formula; space group; case; theory; result; lab value
Ba3 F10 Zr1; No. 63; -; r2SCAN meta-GGA; max. principal κL (300 K, BTE, r2SCAN) 1.18 W/(m K); -
Be4 Ru1; No. 87; -; r2SCAN meta-GGA; "shear modulus 102 GPa; Young's modulus of elasticity 252 GPa"; -
S5 Sn6; No. 12; (0 2 1) surface; r2SCAN+rVV10; surface energy per unit area 0.28 J/m^2; -
Au1 O6 Sm3; No. 2; -; r2SCANh; V/N 14.4 A^3/atom; volume 14.46 Å³/atom (diffraction)